Crystal  Symmetry  Case  Theory  Remark  Result  experiment
Y2CaO2  No. 139  -  r2SCAN  -  formation energy -2.51 eV per atom  -
RhNaSi2O6  No. 15  -  r2SCAN  -  density 4.30 g/cm³; energy above competing phases 11 meV/atom; cohesive energy 5.64 eV/atom  -
Al13Ti5Zr2 (115)  No. 123  -  r2SCAN  -  surface energy 1.39 J/m²  -
Sc2(CN2)3  R-3c  -  r2SCAN  -  shear modulus 32 GPa; Young's modulus 85 GPa  -
Na7O6P  No. 33  -  r2SCAN  -  magnetic moment 0.00 μB per atom  -
Al4Hg2GeSiAs8  No. 5  -  r2SCAN+rVV10  -  shear modulus 39 GPa; Young's modulus 100 GPa  -
VHgAgO4  No. 43  gap: HSE06, wavelength: 355, thickness: 500  r2SCAN with independent particles and HSE06's gap  -  spread of the onset of absorption between polarisations 0.14 eV; absorption coefficient at 355 nm 7.91 per μm; limiting solar efficiency of a film 500 nm thick 4.8 %; electronic permittivity by independent particles 4.94; Abbe number 12.5  -
MgZnO2  Pbam  -  r2SCAN  -  density 4.21 g/cm³; energy above competing phases 74 meV/atom; cohesive energy 4.45 eV/atom  -
monoclinic FeAsO4  P21/c  neutral O vacancy  r2SCAN+rVV10  -  change of the net moment by a vacancy 0.00 μB  -
ThGeO  No. 47  -  r2SCAN  -  formation energy -2.38 eV per atom  -
InGe4SbTe6  P-3m1  -  r2SCAN+rVV10  -  volume 28.1 Å³ per atom  -
ZrMg  No. 194  -  a learned potential, on a structure that the potential relaxed and DFT didn't  -  volume by a learned potential, on a structure that it relaxed and DFT didn't 22.06 Å³ per atom; formation energy by a learned potential, on a structure that it relaxed and DFT didn't 0.206 eV per atom; energy above rivals by a learned potential, on a structure that it relaxed and DFT didn't 213 meV per atom  -
C15 Ir2Sr  -  -  r2SCAN  -  formation energy -0.33 eV per atom  -
Ir15MnLa16O48  No. 2  -  r2SCAN  -  volume 12.7 Å³ per atom  -
L1₂-ordered AgPt3  -  -  r2SCAN  -  volume 15.6 Å³ per atom  volume 14.83 Å³/atom (diffraction)
Sc2AsSe (10-14)  No. 166  -  r2SCAN  -  surface energy 0.63 J/m²  -
CuIn5Se4S4  F-43m  -  r2SCAN+rVV10  -  volume 23.6 Å³ per atom  -
BiLiS2  No. 227  -  r2SCAN+rVV10  -  magnetic moment 0.00 μB per atom  -
NbNaSeS  No. 186  -  HSE06  -  computed band gap 1.05 eV  -
ScZn2SbO6 (2-1-16)  No. 146  -  r2SCAN  may be polar  surface energy 1.51 J/m²  -
Ti15CsB24Sb6  No. 162  -  r2SCAN+rVV10  -  shear modulus 54 GPa; Young's modulus 138 GPa  -
V2SnI6  No. 164  -  r2SCAN+rVV10  -  density 5.23 g/cm³; energy above competing phases 21 meV/atom; cohesive energy 3.17 eV/atom  -
K3BiS3  P213  interstitial H  the study of a defect (r2SCAN+rVV10, against HSE06's band edges)  -  defect's formation energy in mid-gap, under the growth that favours it 1.34 eV; formation energy of interstitial H⁺ at the valence-band top -0.36 eV  -
W4Ti3Zr3Se17S3  No. 143  -  r2SCAN+rVV10  -  volume 22.9 Å³ per atom  -